crystal, symmetry, case, functional, remark, calculated VBM–CBM gap [eV], lab value
Na2ZrBr6, Fm-3m, -, r2SCANh, -, 3.6, -
Ti2BiSbAs2, Cm, -, HSE06, -, 0.0, -
CoCuAl2, #225, -, WC, -, 0.0, -
CsTiO6I, P312, -, WC, -, 2.0, -
BaMg2Ge2, #139, -, r2SCAN, -, 0.0, -
Zr2Al3, P4/m, -, HISS+SOC, -, 0.0, -
Ga2AlSbTe3, #8, using the Ga2AlAsTe3 cell parameters, PBEsol0, -, 1.5, -
HfTiTe4, Imm2, -, HSE06, doubtful: the cell's symmetry or starting geometry may have kept it from a lower structure, 0.0, -
Zr3ScAu4, I4mm, -, OFR2, -, 0.0, -
MnGa2S4, I-4, -1.5% biaxial strain in the (001) plane, HSE06, -, 3.2, "unstrained MnGa2S4 (I-4): band gap = 3.47 eV (single crystal, in the basal plane, spectroscopic ellipsometry)"
COS, R3m, -, r2SCANh, -, 6.1, -
Ir2MnAl, P4/mmm, -, BLYP, -, 0.0, -
L21 MnCo2Al, -, -, vdW-DF2, -, 0.0, -
ZnSiSO2, #26, at 4 GPa, MS-B86bl, -, 2.2, -
Hf4O2AsTe, P-6m2, -, HSE06, -, 0.0, -
InPS2Se2, #5, -, DD-RSH-CAM, -, 3.3, -
3R beta-CuCNS, R3m, -, PBEsol+D3(BJ), -, 2.2, "optical gap = 3.6 eV (β, p-type, absorption edge at 345 nm, diffuse reflectance)"
Ga2SeTe2, #44, under biaxial strain of +3% in the (001) plane, HLE17, -, 1.2, "unstrained Ga2SeTe2 (defect zincblende, vacancies without long-range order, F-43m): band gap = 1.27 eV (optical transmission and reflectance)"
HgO2, #205, at 5 GPa, HSE06, doubtful, 1.0, -
HfTaIn4, #123, "under biaxial strain of +2% in the (001) plane, other dimensions fixed", r2SCAN, -, 0.0, -
LiInS2, #166, -, v2-sregTM, -, 2.0, "LiInS2 (orthorhombic wurtzite-type (beta-NaFeO2 type), Pna21): band gap = 3.72 eV (single crystal, 80 K, optical absorption edge)"
InGa3P3As, R3m, "-1.5% biaxial strain in the (0001) plane, other dimensions held", r2SCAN, -, 0.9, -
BaHfSiO5, #15, -, PBEsol, -, 4.3, -
Cs4H4TeS3, #8, -, DD-PBE0, -, 3.2, -
ordered MgS0.5Se0.5, #166, under biaxial strain of -1% in the (0001) plane, LDA, -, 1.8, -
Eu3Mg2Cu2P4, #164, using the Ba3Mg2Cu2P4 cell parameters, PBEsol, -, 0.0, -
AgAlSe2, #115, -, HSE06, -, 1.8, "AgAlSe2 (chalcopyrite, I-42d): band gap = 2.55 eV"
SnO2, #61, under biaxial strain of +1% in the (001) plane, HSE06, -, 2.4, unstrained SnO2 (phase not stated): band gap = 3.6 eV (macroscopic bulk)
Ga2AlNAs2, Cm, -, r2SCAN, -, 0.0, -
Cd6S5Se, #156, -, HSE06, -, 1.7, -
HfTaAl2, #123, -, HSE12, -, 0.0, -
HfNbN2, #51, -, SCAN, -, 0.0, -